{"compound": "monoclinic HfZrMoO6", "space_group": "Cm", "method": "rMS-RPBEl", "remark": "doubtful: it includes the strain energy of another functional's geometry", "formation energy [eV/atom]": -2.66}
{"compound": "cubic Cs3RhH6", "space_group": "Fm-3m", "method": "GAM", "calculated band gap [eV]": 2.66}
{"compound": "tetragonal EuCuAs", "space_group": "I4_1md", "method": "TASK", "net magnetic moment [μB/atom]": 2.33, "experiment": "EuCuAs (hexagonal Ni2In-type, P63/mmc): saturation moment per atom 2.333 μB (single crystal, in a saturating field, 2 K, vibrating sample magnetometry)"}
{"compound": "rhombohedral Ca2In3GaB4O14", "space_group": "R3", "method": "PBEsol", "formation energy [eV/atom]": -2.26}
{"compound": "hexagonal PbHSeBr", "space_group": "P6_3mc", "method": "N12", "calculated band gap [eV]": 2.60}
{"compound": "tetragonal BaYMn4P4", "space_group": "P4/mmm", "method": "LDA", "remark": "doubtful", "volume [Å³/atom]": 15.5}
{"compound": "cubic CaLaSn4", "space_group": "F-43m", "method": "MACE-MPA-0 (machine-learned potential)", "volume [Å³/atom]": 29.3}
{"compound": "Li6AsBi", "space_group": "P-6m2", "method": "PBEsol", "shear modulus (Hill average) [GPa]": 25.11, "Young's modulus (Hill average) [GPa]": 59.16, "elastic constant C11 [GPa]": 74.45, "elastic constant C12 [GPa]": 18.62, "elastic constant C13 [GPa]": 2.30}
{"compound": "orthorhombic Sc2Cu2Al2InSn", "space_group": "Cmmm", "system": "+2.25% (100) biaxial strain, out-of-plane dimension fixed", "method": "r2SCAN", "density of states within about 0.2 eV of the Fermi level [states/eV per atom]": 0.431, "energy relative to the unstrained cell [meV/atom]": 11.12, "mean in-plane stress, positive in tension [GPa]": 4.185}
{"compound": "C15 uranium dialuminide", "method": "optB88-vdW", "net magnetic moment [μB/atom]": 0.74}
{"compound": "cubic NbMnRuGa", "space_group": "F-43m", "system": "-4.5% (001) biaxial strain, out-of-plane dimension fixed", "method": "PBEsol", "mean distance to the nearest neighbour [Å]": 2.536, "shortest distance from Nb to its first shell of neighbours [Å]": 2.536, "longest distance from Nb to its first shell of neighbours [Å]": 2.536}
{"compound": "Au6Si2O7", "space_group": "P2/c", "method": "PBEsol", "density of states within about 0.4 eV of the Fermi level [states/eV per atom]": 0.233}